Computed values

compound, space group, system, measured, functional, remark, result
OsPdSc2, #123, -, -, PET-OMat-S (machine-learned potential), -, V/N 17.4 Å³ per atom
HfMo2O8Ti, #10, -, -, MACE-MPA-0 (machine-learned potential), -, V/N 12.1 Å³ per atom
Cd5MgS3Te3, #156, -, -, HSE06, -, calculated minimum direct energy gap 0.970 eV
BaNiP4Pd, #119, -0.5% [100] uniaxial strain, -, SevenNet-l3i5 (machine-learned potential), -, V/N 18.7 Å³ per atom
CoNi, #221, -, "Co0.5Ni0.5 (alloy, fcc, Fm-3m): saturation moment per atom = 1.173 μB (298 K)", SCAN+rVV10, -, magnetization M 1.30 μ_B/atom
Pb2Se3, #166, fixed Sn2Se3 cell, -, r2SCAN+rVV10, -, "⟨d_NN⟩ 2.855 Å; ⟨d_NN⟩ (Pb site, 6-fold coordination) 2.913 Å"
Bi2Sb2Sc2Te9, #8, -, -, optB88-vdW, -, calculated minimum direct energy gap 0.839 eV
GePb6Sn, #25, at 0.5 gigapascals, -, OFR2, -, mean density of states in a window of roughly ±0.2 eV centred on E_F 0.266 states/eV per atom
TiZnCd2, P4/mmm, -, -, WC, -, bulk elastic modulus 101 GPa
Cd3Mg3SSe5, #156, -, -, PET-OMat-S (machine-learned potential), -, Hill-averaged shear modulus G_H 16.10 GPa; Young's modulus (Voigt–Reuss–Hill average) 43.21 GPa; elastic stiffness constant C11 67.97 GPa; elastic stiffness constant C12 37.34 GPa; elastic stiffness constant C13 31.66 GPa; elastic stiffness constant C33 72.33 GPa
CaPt2ZnGa, P4/nmm, -, -, PET-OMat-S (machine-learned potential), -, V/N 19.0 Å³ per atom
IrPb2, #225, -, -, PET-MAD-S 1.6 (machine-learned potential), -, Hill-averaged shear modulus G_H 28.86 GPa; Young's modulus (Voigt–Reuss–Hill average) 78.06 GPa; elastic stiffness constant C11 132.0 GPa; elastic stiffness constant C12 66.30 GPa; elastic stiffness constant C44 26.45 GPa; Poisson's ratio ν_H in the Hill approximation 0.352
FeNi3, I4/mmm, -, "Fe0.25Ni0.75 (Pm-3m): saturation moment per atom = 1.22 μB (single crystal, 300 K, atomically ordered, volume magnetization)", r2SCAN, -, magnetization M 1.27 μ_B/atom
BaIn4IrRh2, #166, under biaxial strain of +4.5% in the (11-20) plane, -, LDA, -, mean density of states in a window of roughly ±0.2 eV centred on E_F 0.578 states/eV per atom
Ga4GeSb2Se, I-42m, -, -, r2SCAN, -, reciprocal of the direction-averaged inverse hole effective mass 0.070 m₀; Hill-averaged shear modulus G_H 34.39 GPa; Young's modulus (Voigt–Reuss–Hill average) 85.42 GPa; elastic stiffness constant C11 87.18 GPa; elastic stiffness constant C12 39.92 GPa
Be2CdHgMg4Se8, #6, -, -, PET-MAD-S 1.6 (machine-learned potential), without LO-TO splitting, maximum zone-center phonon frequency (no LO-TO splitting) 529 cm⁻¹
La3Sn2Tl4, #12, -, -, PET-OMat-S (machine-learned potential), -, formation energy -0.48 eV per atom
CdMg2O4Zn, #6, -0.8% [100] uniaxial strain, -, PBEsol, without LO-TO splitting, maximum zone-center phonon frequency (no LO-TO splitting) 590 cm⁻¹
Ga6InSb7, #160, -, -, PET-OMat-S (machine-learned potential), -, elastic stiffness constant C44 23.50 GPa; Poisson's ratio ν_H in the Hill approximation 0.244; empirical Vickers hardness estimate 3.910 GPa; longitudinal wave speed c_L in a polycrystal 3.796 km s⁻¹; aggregate shear-wave velocity V_S 2.208 km s⁻¹; Debye temperature from elastic constants 232.3 K
CdHg3In4La4Mg4, #215, -, -, PBEsol, without LO-TO splitting, maximum zone-center phonon frequency (no LO-TO splitting) 180 cm⁻¹
AlAs4Ga5P2, #25, -, -, PET-MAD-S 1.6 (machine-learned potential), -, Hill-averaged shear modulus G_H 42.79 GPa; Young's modulus (Voigt–Reuss–Hill average) 106.2 GPa; Poisson's ratio ν_H in the Hill approximation 0.241; empirical Vickers hardness estimate 6.462 GPa; longitudinal wave speed c_L in a polycrystal 5.194 km s⁻¹; aggregate shear-wave velocity V_S 3.034 km s⁻¹
Co2Ni3Pt5Cu6, P1, P1 order with 41% unlike pairs, -, EAM (force field), -, ΔE relative to the P1 ordered structure (59% unlike pairs) 31.71 meV per atom
Ag2GeS2Se2Zn, #42, -, -, SevenNet-0 (machine-learned potential), -, formation energy -0.35 eV per atom
C12H10Br2CdN2O4, #2, fixed C12H10Cl2CdN2O4 cell, -, rVV10, -, average electron effective mass 5.27 m₀
Al5Co2Pt2Rh, #123, -, -, PBEsol, -, calculated band-gap energy 0.00 eV
rhombohedral double perovskite Ba2BiO6Ta, -, at 6 gigapascals, "Ba2BiO6Ta (R-3): band gap = 3.2 eV (film, 40 nm, optical absorption)", rSCAN, -, calculated band-gap energy 2.76 eV
Ni2Si2Zr, #139, "+6.75% shear, axes [100] and [001]", -, PBEsol+DMFT, -, calculated band-gap energy 0.00 eV
O7Sb2Zn2, #12, +2.4% [001] uniaxial strain, -, HSE06, -, average electron effective mass 0.31 m₀
MgPd2Zn, #225, -, -, r2SCAN+SOC, "doubtful: the k-mesh, or the interpolation on it, may be too coarse", mean density of states in a window of roughly ±0.4 eV centred on E_F 0.326 states/eV per atom
Ba2O10P2U, #12, under biaxial strain of +2.25% in the (100) plane, "unstrained Ba2O10P2U (C2/m): volume = 15.35 Å³/atom (293 K, diffraction)", r2SCAN, -, V/N 16.1 Å³ per atom
CI4, #36, -, -, optB88-vdW, -, calculated minimum direct energy gap 0.648 eV
Mn2Fe3Co2, Cm, +5.4% shear strain between [010] and [001], -, N12, -, magnetization M 1.67 μ_B/atom